Computed values

CaCuMg30O32 (space group P4/mmm) was studied in r²SCAN+U, where its magnetization M equals 0.00 μB/atom.
Y2Ni5Zn12 (space group R-3m) was studied in Meep, on r²SCAN, where its wire-grid extinction ratio (ER) at λ = 365 nm equals 26.0 dB and its pass-axis transmittance of the wire grid at 365 nm equals 66 %.
BaZrN2 (001) (space group P4/nmm) was studied in r²SCAN, where its surface formation energy equals 0.60 J/m2.
Within r²SCAN, Ta4FeGa (space group P4/mmm) is found to have a bulk modulus B0 of 192 GPa.
RbIn2As2 (11-23) (space group P6_3/mmc) was studied in r²SCAN+rVV10, where its surface formation energy equals 0.48 J/m2.
Zn4MnSe4S (110) (space group Imm2) was studied in r²SCAN, where its surface formation energy equals 0.60 J/m2.
Within r²SCAN+rVV10, spinel HgAl2S4 is found to have a Debye velocity vD of 2.99 km s⁻¹, a longitudinal sound velocity along the fastest direction of 5.96 km s⁻¹, a slowest speed of sound in any crystal direction of 1.89 km s⁻¹, a polycrystalline acoustic impedance of 25.3 MRayl and an amorphous limit of the lattice thermal conductivity at 300 K from the Cahill model of 0.76 W m-1 K-1.
Within Boltzmann equation in r²SCAN, ordered Sr0.5Ca0.5TiGeO5 (space group P2_1) is found to have an off-diagonal share of the lattice thermal conductivity at 300 K from r2SCAN Boltzmann transport of 24.21 %, a κL,max/κL,min at 300 K (r2SCAN, BTE) of 1.30, a 300 K lattice thermal conductivity (LTC) in the lowest-κ direction from r2SCAN Boltzmann transport calculations of 2.86 W m-1 K-1, a mean fractional phonon linewidth at T = 300 K from r²SCAN Boltzmann transport calculations of 2.80 % and an isotropic average of the lattice thermal conductivity tensor at 300 K (Boltzmann transport, r2SCAN meta-GGA) of 3.28 W m-1 K-1.
Within r²SCAN+rVV10, MgPdAl (space group Imma) is found to have a theoretical density of 5.32 g/cc, a decomposition energy (negative if stable) of 18 meV per atom, an E_coh of 3.97 eV atom⁻¹ and a Fermi-level density of states of 0.28 per eV per atom.
Within r²SCAN, BaNiIn2 (space group Cmcm) is found to have a r2SCAN square-wire resistivity ρ (w = 8 nm, T = 300 K, any SOC correction included) of 42.0 micro-ohm cm, a Drude transport lifetime τtr at T = 300 K of 11.4 fs, a phonon contribution to the resistivity at 77 K from Ziman's formula with the r2SCAN functional and any spin-orbit coupling (SOC) correction of 6.85 micro-ohm cm, a Drude plasma frequency calculated with r2SCAN of 3.59 eV, a (1/ρ)(dρ/dT) of the phonon-limited resistivity at 300 K in r2SCAN with any SOC correction of 0.345 % per K and a maximum-to-minimum directional resistivity ratio from r2SCAN with any spin-orbit coupling correction of 2.06.
Within r²SCAN, NaCu2Te2 (space group P-3m1) (wavelength: 633, thickness: 10) is found to have a 633 nm reflectivity contrast between light polarizations of 11 points.
walstromite (BaCa2Si3O9) was studied in Boltzmann equation in the hybrid HSE06, where its wave-like tunneling fraction of κL at 300 K from the Boltzmann transport equation with HSE06 equals 19.76 %, its κL anisotropy (max/min) at 300 K from the HSE06 phonon BTE equals 1.24, its LTC in the most thermally resistive direction at 300 K from the phonon Boltzmann equation at the HSE06 level equals 1.83 W m-1 K-1, its mean relative phonon linewidth at 300 K (HSE06) equals 2.3 % and its orientationally averaged κph at T = 300 K from the BTE with HSE06 force constants equals 2.03 W m-1 K-1.
Within optB86b-vdW, MgPd2In2 (space group P-3m1) is found to have a magnetization M of 0.00 μB/atom.
GaAlN2 (space group P3m1) (temperature: 300) was studied in HSE, where its lattice part of the thermal conductivity parallel to c at 300 K (Boltzmann transport theory, HSE06 hybrid DFT) equals 138.58 W m-1 K-1.
Within HSE, ordered ZnSe0.75S0.25 (space group I-42m) is found to have a calculated direct band gap of 2.68 eV.
Within r²SCAN, CaGd2Te4 (space group P2/m) is found to have a volume of 35.5 A^3/atom.
Within r²SCAN, monoclinic YO(OH) is found to have a bulk modulus B0 of 116 GPa.
As measured, LaHg2 (P6/mmm) has a volume of 25.83 Å³/atom (diffraction). LaHg2 (space group P6/mmm) was studied in vdW-DF-cx, where its volume equals 25.2 A^3/atom.
Within HSEsol, of the electrons alone, at long wavelengths, sulvanite-type Cu3TaSe4 (space group P-43m) is found to have a birefringence of 0.000 and a refractive index n of 2.443.
Within r²SCAN, MgVO3 (space group Cmcm) is found to have a maximum atomic magnetic moment μ_max of 0.71 Bohr magnetons, a saturation magnetic polarisation Js of 0.00 T and an energy change from FM to the most stable non-FM ordering of -1 meV per magnetic atom.
SrLaMgRuO6 (space group Pc) was studied in Boltzmann equation in the hybrid HSE06 (remark: without scattering by spins), where its κL anisotropy (max/min) at 300 K from the HSE06 phonon BTE equals 1.21, its LTC in the most thermally resistive direction at 300 K from the phonon Boltzmann equation at the HSE06 level equals 3.14 W m-1 K-1 and its HSE06 lattice thermal conductivity κ_lat at 300 K, averaged over x, y and z equals 3.44 W m-1 K-1.
Within r²SCAN, Ni2In-type MnPtGa (0001) is found to have a surface formation energy of 1.25 J/m2.
Within r²SCAN, TiSn9O20 (space group C2/m) is found to have a largest eigenvalue of κ_lat (r2SCAN, phonon BTE, T = 300 K) of 28.03 W m-1 K-1 and a lattice thermal conductivity enhancement on isotopic purification at 300 K (r2SCAN) of 2.95 %.
Within r²SCAN, L12 Ag3In is found to have a twice the first moment of the Eliashberg function α²F(ω) in r2SCAN of 39 meV² and an α²F-weighted log-average phonon energy from r2SCAN of 8.5 meV.
As measured, ZrO2 (P42/nmc) has a density of 5.94 g/cm³ (tetragonal). As measured, ZrO2 (monoclinic, P21/c) has a cohesive energy of 7.562 eV per atom (0 K). Within r²SCAN, ZrO2 (space group P4_2/nmc) is found to have a theoretical density of 6.03 g/cc, a decomposition energy (negative if stable) of 27 meV per atom and an E_coh of 7.51 eV atom⁻¹.
ordered CuAlTe1.5S0.5 (space group C2) was studied in r²SCAN, where its theoretical density equals 4.98 g/cc, its decomposition energy (negative if stable) equals 34 meV per atom and its E_coh equals 3.62 eV atom⁻¹.
Within Boltzmann equation in r²SCAN+rVV10, Ag3Hg2In3Te8 (space group P-4) is found to have a κL,max/κL,min at 300 K (r2SCAN, BTE) of 1.24, a 300 K lattice thermal conductivity (LTC) in the lowest-κ direction from r2SCAN Boltzmann transport calculations of 0.60 W m-1 K-1, a mean fractional phonon linewidth at T = 300 K from r²SCAN Boltzmann transport calculations of 5.53 % and an isotropic average of the lattice thermal conductivity tensor at 300 K (Boltzmann transport, r2SCAN meta-GGA) of 0.69 W m-1 K-1.
MnPdAs (space group P-62m) was studied in r²SCAN, with independent particles, where its extinction coefficient k of the film at 193 nm equals 1.77 and its real part of the film's complex refractive index at 193 nm equals 1.78.
Within r²SCAN+U, Fe2GeO5 (space group Pnnm) is found to have a volume of 12.8 A^3/atom.
BaZn2O3 (space group Immm) (gap: HSE06, wavelength: 589, thickness: 500) was studied in r²SCAN with independent particles and HSE06's gap, at long wavelengths, where its zero-frequency IPA refractive index n(0) equals 2.00 and its static birefringence Δn (IPA) equals 0.010.
Within HSE, Rb2Zn2O3 (space group C2/m) is found to have a calculated electronic band gap of 3.07 eV.
Within GGA-PBEsol, Ta3Cu2 (space group I4/mmm) is found to have a phonon contribution to the resistivity at T = 300 K along the best-conducting axis, including spin-orbit effects of 18.27 micro-ohm cm, an anisotropy of the resistivity tensor (largest/smallest eigenvalue) with spin-orbit effects of 3.02, a Ziman electron-phonon resistivity at 77 K with SOC of 4.00 micro-ohm cm, a phonon-limited temperature coefficient of resistivity α (300 K, SOC included) of 0.355 % per K, a Drude electron collision time at 300 K with spin-orbit effects included of 9.9 fs and a plasma frequency (PBEsol+SOC) of 4.59 eV.